DFT results

* ordered Ta0.5Nb0.5N (P-3m1): DFT-r2SCAN average volume per atom 10.8 A^3/atom
* Ba2O2PbS2 (P2_1/m): DFT-r2SCAN average volume per atom 24.0 A^3/atom
* iron (Fm-3m): DFT (LDA) average volume per atom 9.6 A^3/atom; vs experiment: volume = 11.58 Å³/atom (diffraction)
* AlInPt (P4/nmm): DFT-r2SCAN average volume per atom 19.4 A^3/atom
* Fe5MnPt4 (P4/m): DFT-PBEsol average volume per atom 13.2 A^3/atom
* ordered Sc0.5In0.25Ga0.25N (Pm): DFT-PBEsol average volume per atom 13.8 A^3/atom
* CaMgAg3AuIn2 (R-3m): DFT-PBEsol average volume per atom 19.7 A^3/atom
* InSSb (C2/m): rev-vdW-DF2 average volume per atom 29.2 A^3/atom